Calculations on PtF4 [Fdd2, no. 43] with HSE06@PBE yield a theoretical smallest direct gap of 3.222 eV.
With DFT-LDA, we obtain for a sheet of MgH4ZnO4 [P2/m] (1 layer) an ionization potential of 3.90 eV.
Calculations on germanium incorporated on the gallium sublattice (site 1 of 3) in ordered Ga1.5Al0.5O3 [R3, no. 146] (1 in 12) with r²SCAN yield a substitution energy of 3.40 eV.
With rev-vdW-DF2, we obtain for a freestanding sheet of GeSb2Te4 [R3m, no. 160] (1 layer) (remark: doubtful) an electron affinity of 4.95 eV.
With GGA-PBE, we obtain for ScInSiGeO7 [P1] an electron effective mass of 0.44 m_e.
With PET-OMAD-S (machine-learned potential), we obtain for the (100) surface plane of ordered TiSi0.5Ge1.5 [C2, no. 5] (6.4 Å film) a surface energy of 1.67 J/m2.
Calculations on the (110) surface plane of LaCeMg2 [Fm-3m, no. 225] (5.4 Å film) with WC (remark: doubtful) yield a magnetic moment of 0.26 μB/atom.
With GGA-PBE, we obtain for SnHfO4 [I41/amd, no. 141] a density of 7.545 g/cm³, a mean distance to the nearest neighbour of 1.983 Å, a lattice constant a of 6.804 Å, a lattice constant c of 6.868 Å and a mean distance from Sn to its 4 nearest neighbours of 1.958 Å.
Calculations on antimony incorporated on the cadmium sublattice in CdS [P-3m1, no. 164] (1 in 18) with r²SCAN (remark: doubtful: it includes the strain energy of another functional's geometry) yield a substitution energy of 1.88 eV.
Calculations on the (11-20) surface plane of 15R-ZnS [R3m, no. 160] (3.8 Å film) with GGA-PBEsol yield an ionization potential of 6.15 eV. Experiment gives ZnS (phase not stated) an ionisation energy of 7.5 eV.
With DFT-LDA, we obtain for a neutral N vacancy (next to 1 Ge and 2 Si) in Ge3Si3N8 [P-6] (28-atom cell) (remark: doubtful) a net spin moment of the cell of 0.332 μB and a largest spin moment on one atom of 0.116 μB.
Calculations on the (10-10) surface plane of Sn2MgBr6 [P-31m, no. 162] (12.3 Å film) with HSE yield an ionization potential of 6.53 eV.
Calculations on the (010) surface of NbW3 [Cmmm] (9.0 Å film) with PET-OMat-S (machine-learned potential) yield a surface energy of 2.96 J/m2.
Calculations on ordered Cs0.5K0.5GeI3 [R3m, no. 160] with rSCAN yield a hole mass (harmonic mean over directions) of 0.194 m_e.
With GGA-PBE, we obtain for NbSiC2 [P3m1, no. 156] (remark: doubtful: the average over energy may be far from the value at the Fermi level itself, and can even change the other way) a density of states within about 0.4 eV of the Fermi level of 0.325 states/eV per atom.
Calculations on the (100) surface plane of CuLaSrO4 [I4mm, no. 107] (3.8 Å film) with DFT-LDA yield an electron affinity of 4.58 eV.
Calculations on the (110) surface of NaAlAsI [Fmmm] (8.8 Å film) with GGA-PBE yield a theoretical smallest direct gap of 0.666 eV.
With GGA-PBEsol, we obtain for magnesium incorporated on the copper sublattice in chalcopyrite GaCuSe2 [I-42d, no. 122] (under -1.6% of biaxial strain in the (001) plane, 1 in 8) a substitution energy of -0.52 eV.
Calculations on YScN2 [C2/m] with DFT-LDA (remark: doubtful: it includes the strain energy of another functional's geometry) yield a formation energy of -2.39 eV/atom.
Calculations on indium incorporated on the tin sublattice in PtSnSe4 [P2/m, no. 10] (1 in 4) with optB88-vdW yield a substitution energy of -0.05 eV.
With HSE06@PBE, we obtain for the (010) surface plane of HgP4 [P21/c, no. 14] (13.0 Å film) a theoretical band gap of 1.03 eV.
Calculations on the (010) surface plane of RuWO4 [Cmmm, no. 65] (3.4 Å film) with vdW-DF-C09 yield a theoretical band gap of 0.00 eV.
With GGA-PBEsol, we obtain for a (001) film of Si (about 10 Å thick, with In for the outermost Si) a mean distance to the nearest neighbour of 2.489 Å, a height between the outermost atoms of 10.22 Å and a distance from a replaced site to the nearest atom of the rest of the film of 2.659 Å.
Calculations on the (001) surface plane of Cr3Se4 [C2/m, no. 12] (16.8 Å film) with GGA-PBEsol yield a magnetic moment of 1.37 μB/atom.
With DFT-LDA, we obtain for FeSi-type CrSi a volume of 11.6 Å³/atom. In experiments on CrSi (P213), the volume is 12.33 Å³/atom (diffraction).
With GFN1-xTB (tight binding), we obtain for MoZrSe4 [P-6m2, no. 187] (remark: doubtful: it relaxed to a cell whose proportions differ from the given one's by over 8%) a density of states within about 0.4 eV of the Fermi level of 0.378 states/eV per atom.
Calculations on L21 SnTiRu2 with r²SCAN+rVV10 (remark: doubtful: it includes the strain energy of another functional's geometry) yield a formation energy of -0.68 eV/atom.
With GGA-PBE, we obtain for the (10-10) surface plane of Ru (14.1 Å film) a mean distance to the nearest neighbour of 2.641 Å, a distance between the film's outermost nuclei of 12.36 Å and a shortest distance between two atoms of 2.624 Å.
With vdW-DF, we obtain for the neutral phosphorus self-interstitial in Al2GaPAs2 [Pm, no. 6] (24-atom cell) (remark: doubtful: the moment doesn't fit the electron count, so bands are partly filled on this k-mesh) a net spin moment of the cell of 0.736 μB and a largest spin moment on one atom of 0.202 μB.
Calculations on the (100) surface plane of Al3Co2 [C2/m, no. 12] (14.8 Å film) with r²SCAN (remark: doubtful: it includes the strain energy of another functional's geometry) yield a surface energy of 0.95 J/m2.
With GGA-PBEsol, we obtain for a neutral vacancy on the aluminum sublattice (site 3 of 6) in Al6P5As [P3m1, no. 156] (48-atom cell) a mean outward shift of the defect site's first shell of neighbours of -0.167 Å and a largest shift of a host atom of 0.197 Å.
Calculations on the (0001) surface plane of 4H-Ge (13.3 Å film, hydrogen-capped) with DFT-LDA yield an electron affinity of 3.45 eV.